Computed values

With LDA, we obtain for a sheet of TaSnS4 in P2/m (1 layer) a N(E) within ~0.2 eV of EF of 0.395 states/eV per atom. With LDA, we obtain for In2AlGa5 in Fmmm a N(E) within ~0.4 eV of EF of 0.414 states/eV per atom. With optB88-vdW, we obtain for the (010) surface of Ni2AlAs in Pmc21 (17.0 Å film) (remark: doubtful: it includes the strain energy of another functional's geometry) an E_surf of 1.2 J/m2. Calculations on AlN with r2SCAN yield an a-axis lattice constant of 3.105 angstrom, a c of 4.975 angstrom, a mass density of 3.277 g/cm^3, an average distance from each atom to its closest neighbor of 1.887 angstrom and a mean bond length at the Al site for 4-fold coordination of 1.890 angstrom. Experimentally, it has a = 3.112, c = 4.982 Å (wurtzite) and a density of 3.25 g/cm³ (ceramic). With PBEsol, we obtain for a Zn_Ni center in Ni (sublattice concentration 1/27) an a-axis lattice constant of 3.472 angstrom, an average bond length at the dopant site (12 nearest neighbors) of 2.467 angstrom and a lattice volume change on a per-atom basis of 0.663 %. With PBE, we obtain for the (112̄0) surface plane of CuPt-ordered AlGaAs₂ (film thickness 4.0 Å) an E_vac − E_CBM of 3.5 eV. Calculations on a Li_Mg center (site 2 of 2) in CdMg₃F₈ in Cmcm (sublattice concentration 1/6) with PBEsol (remark: doubtful) yield a total spin moment per cell of 0.341 μ_B and a maximum local spin moment of 0.118 μ_B. With PET-OMAD-S+D3(BJ) (machine-learned potential), we obtain for the (001) surface of InGaAlN3 in P21 (9.8 Å film) an E_surf of 2.4 J/m2. With r2SCAN+rVV10, we obtain for a sheet of SnTiS₄ in Cm (N = 3 layers) a computed band gap Eg of 0.2 eV. With HSE06@PBE, we obtain for the (100) surface plane of GaInN₂ in Pmn2₁ (film thickness 10.0 Å) a computed direct band gap of 1.839 eV. In experiments on In0.5Ga0.5N (alloy, wurtzite, P63mc), the band gap is 1.75 eV (film, 295 K, optical absorption). Calculations on a neutral Sb vacancy in GeBiSbTe4 in R3m (28-atom cell, from the pure elements) with LDA (remark: doubtful: it includes the strain energy of another functional's geometry) yield a ΔEf of 1.6 eV. With rVV10, we obtain for the (100) surface of SnSi3 in Pmn21 (8.1 Å film, hydrogen-capped) an ionisation energy of 4.8 eV. With rVV10, we obtain for a Teᵢ⁰ center in Mo₃WSe₄Te₄ in Imm2 (simulation box of 24 atoms) a greatest distance moved by any host atom of 1.021 angstrom. With HSE06@PBE, we obtain for the (110) surface of MgO in Fm-3m (6.0 Å film) an E_vac − E_CBM of 2.4 eV. In experiments on MgO (Fm-3m), the electron affinity is 1 eV. With r2SCAN, we obtain for VMoS2Te2 in P-6m2 a maximum local spin moment of 1.255 μ_B. Calculations on a sheet of MoTiTe₄ in Pmn2₁ (number of layers: 1) with r2SCAN+rVV10 (remark: doubtful: it includes the strain energy of another functional's geometry) yield an enthalpy of formation of -0.3 eV/atom.